First-principles data

When hexagonal Ga2TeSe (P63mc, no. 186) is calculated with PBE0@PBE, the theoretical Eg (direct) is 1.505 eV. In experiments on GaTe0.5Se0.5 (alloy, monoclinic, C2/m), the band gap is 1.8 eV (nanostructure, photoluminescence).
When InAlN2 (Cm) (+1.2% biaxial strain in the (100) plane) is calculated with DFT (r2SCAN), the distance from In to its farthest first-shell neighbor is 2.206 Å and the (100) out-of-plane strain is -0.812 %.
We ran optB86b-vdW on trigonal Zr2AgCu3 (P3m1, no. 156) (in the unit cell of Ti2AgCu3) and found that its near-Fermi-level density of states (DOS, window half-width ≈ 0.2 eV) is 0.510 states/eV per atom.
When cubic La3Tl (Pm-3m, no. 221) (under biaxial strain of +2.4% in the (001) plane) is calculated with DFT (r2SCAN), the mean atomic volume is 33.2 Å3/atom. As measured, unstrained La3Tl (Pm-3m) has a volume of 33.75 Å³/atom (diffraction).
When orthorhombic HfTi3N4 (Cmmm, no. 65) is calculated with DFT (LDA), the near-Fermi-level density of states (DOS, window half-width ≈ 0.2 eV) is 0.418 states/eV per atom.
When tetragonal FePt3 (P4/mmm, no. 123) (under biaxial strain of +1.5% in the (001) plane) is calculated with DFT (PBE), the magnetic moment per atom is 0.00 μB per atom. Experimentally, unstrained Fe0.25Pt0.75 (alloy, Fm-3m) has a saturation moment per atom of 0.94 μB (4.2 K, magnetization).
When orthorhombic HgZn4Se4Te (Imm2, no. 44) (under biaxial strain of -2.4% in the (001) plane) is calculated with PBEsol+D3, the theoretical Eg (direct) is 0.554 eV.
We ran PBE0@PBE on a 2D sheet of Hf3S4Se2 (uniaxially strained in-plane by +1%, normal to a shortest lattice vector, remaining dimensions unchanged) and found that its ionisation energy is 6.82 eV.
When trigonal MgZnSe2 (P3m1, no. 156) (P3m1-ordered, unlike-pair fraction 12%) is calculated with PET-MAD-S 1.6+D3(BJ) (machine-learned potential), the mean atomic volume is 24.1 Å3/atom.
When willemite-II Si3N4 (1.5 GPa) is calculated with DFT (r2SCAN) (remark: doubtful: it includes the strain energy of another functional's geometry), the enthalpy relative to the P31c phase is 87.81 meV atom⁻¹.
When a 2D sheet of CrTaSe4 (uniaxial ε = -0.8% along the shortest lattice translation) is calculated with DFT (PBEsol), the a is 3.418 Å, the lattice parameter b is 5.864 Å, the average nearest-neighbor distance ⟨dNN⟩ is 2.495 Å, the thickness excluding van der Waals radii is 3.227 Å, the shortest Ta–X distance (X in the first shell) is 2.553 Å and the distance from Ta to its farthest first-shell neighbor is 2.572 Å.
When monoclinic Li5Fe2Mn5O12 (C2, no. 5) is calculated with PBE+U, the mean atomic volume is 9.7 Å3/atom.
When MgHg3O4 (Pm) is calculated with revTPSS (remark: doubtful: it includes the strain energy of another functional's geometry), the formation energy is -0.74 eV/atom.
We ran rev-vdW-DF2 on trigonal AlBNP (P3m1, no. 156) and found that its mean atomic volume is 13.1 Å3/atom.
When rhombohedral In3AlN4 (R3m, no. 160) (under biaxial strain of -3% in the (10-10) plane) is calculated with DFT (PBEsol), the direction-averaged in-plane stress σip (positive for tension) is -8.036 GPa.
When α-Ga (under biaxial strain of -3.6% in the (001) plane) is calculated with SevenNet-0 (machine-learned potential) (remark: doubtful: it relaxed to a cell whose proportions differ from the given one's by over 8%), the mean atomic volume is 20.0 Å3/atom. In the lab, unstrained Ga (Cmce) shows a volume of 19.47 Å³/atom (diffraction).